[DFT-r2SCAN] Ge2InSc2 [P4/mbm]: V/N = 19.8 Å^3/atom
[r2SCAN+rVV10] Bi2InNi3YZr2 [Imm2]: shear modulus = 65 GPa, elastic modulus (E) = 164 GPa
[r2SCAN+rVV10] Bi4Ge2Pb5Te13 [P1]: ρ = 7.43 g/cm^3, cohesive energy = 3.05 eV/atom
[DFT-HSE06] CsHgSb [Cmcm]: computed smallest direct band-gap energy E_g,dir = 1.36 eV, computed band gap including spin-orbit coupling = 0.88 eV
[DFT-r2SCAN] Al3Cu9Ge [P-43m]: ρ = 7.42 g/cm^3, energy above the convex hull of competing phases = 40 meV/atom, cohesive energy = 3.97 eV/atom, DOS at the Fermi level = 0.18 per eV per atom
[DFT-r2SCAN] AlMg2NbO6 [R3], temperature: 300, grain: 20: r2SCAN-BTE phonon thermal conductivity at 300 K, maximised over all directions = 8.79 W/(m K), mean κ_lat at 300 K with no phonon–isotope scattering (r2SCAN phonon BTE) = 8.38 W/(m K), τ_4ph⁻¹/τ_tot⁻¹ for heat-carrying modes (r2SCAN-BTE, T = 300 K) = 4.0 %, phonon mean free path at 50% cumulative lattice thermal conductivity at 300 K (BTE, r2SCAN) = 54.8 nm, lattice thermal conductivity along the a axis at 300 K from the Boltzmann transport equation with r2SCAN = 8.79 W/(m K), lattice thermal cond. κ_latt ∥ b (T = 300 K, r2SCAN, Boltzmann eq.) = 8.79 W/(m K)
[r2SCAN+rVV10] Ga2Te5 [I4/m]: ρ = 5.87 g/cm^3, energy above the convex hull of competing phases = -15 meV/atom, cohesive energy = 2.94 eV/atom; vs lab value: density = 5.85 g/cm³ (tetragonal, single crystal, directly measured density)
[a thermal average over PBEsol's bands (fitted to HSE06's, with spin-orbit coupling)] BBe2CuS4 [I-4], carriers: electrons: n-type conductivity effective mass from HSE06 bands = 0.632 mₑ
[DFT-r2SCAN] V3Cr3Ge2 [Ia-3d]: shear modulus = 123 GPa, elastic modulus (E) = 283 GPa
[DFT-r2SCAN] C3Sc2Ti [P-3m1]: V/N = 11.8 Å^3/atom
[DFT-HSE06] m-LaNbO4: computed smallest direct band-gap energy E_g,dir = 5.43 eV; vs lab value: band gap = 4.35 eV (monoclinic fergusonite, powder, UV-vis diffuse reflectance)
[DFT-HSE06] As2GeSe4 [R-3m]: computed smallest direct band-gap energy E_g,dir = 0.85 eV
[ensemble Monte Carlo (on r2SCAN's valleys corrected by HSE06)] GeLi2Se3 [Amm2], bands: hse06, direction: fastest, kelvin: 300, field: 100, length: 50 (remark: with couplings borrowed from higher states): MC-simulated electron mobility μ_n along the applied field = 210 cm2/V·s
[HSEsol] O3W [P2_1/c]: net magnetic moment μ = 0.00 Bohr magnetons per atom
[DFT-r2SCAN] Li2PdSi [R-3m]: shear modulus = 39 GPa, elastic modulus (E) = 99 GPa
[r2SCAN, static, by perturbation theory] Al3ErN4O3SiSr [P6_3mc]: static SHG coefficient d for parallel polarizations in the optimal direction = 2.63 pm/V, zero-frequency second-order non-linear optical coefficient d of the powder = 2.40 pm/V